First-principles data

formula  space group  measured  method  V/N [Å³ per atom]
β-pyrochlore KOs2O6  -  volume 14.25 Å³/atom (diffraction)  SCAN  14
Heusler Pd2HfAl  Fm-3m, cubic  -  LAK  17
langasite-type CTGS  -  volume 12.34 Å³/atom (293 K, diffraction)  vdW-DF2  13
lithium borohydride (LiBH4)  Pnma, orthorhombic  -  PET-MAD (a learned potential that was trained on r²SCAN), at its own relaxed structure and not DFT's  9
rock-salt HfC  Fm-3m  -  revTPSS  12
lithium triniobate (LiNb3O8)  P2_1/c, monoclinic  volume 11.39 Å³/atom (diffraction)  LDA  11
rock-salt NaF  Fm-3m  volume 12.44 Å³/atom (303 K, diffraction)  LDA  11
antifluorite rubidium oxide  Fm-3m, cubic  volume 25.52 Å³/atom (diffraction)  PBE+D3  26
Tm2ZnS4  Pnma, orthorhombic  volume 23.21 Å³/atom (diffraction)  PBE  23
B33 ZrNi  Cmcm  volume 16.65 Å³/atom (diffraction)  BEEF-vdW  17
boron suboxide (B6O)  R-3m, rhombohedral  volume 7.37 Å³/atom (diffraction)  HSE06  7
Na2ZnGe2S6  Cc, monoclinic  volume 22.68 Å³/atom (293 K, diffraction)  vdW-DF2  25
praseodymium hexaboride (PrB6)  Pm-3m, cubic  volume 10.00 Å³/atom (diffraction)  RPBE  10
BaY2ZnO5  Pnma  volume 13.81 Å³/atom (diffraction)  r²SCAN+D3  14
bixbyite In2O3  Ia-3  volume 12.94 Å³/atom (diffraction)  vdW-DF-cx  13
monticellite (calcium magnesium orthosilicate)  -  volume 12.24 Å³/atom (diffraction)  r²SCAN, at 300 K with vibrations  12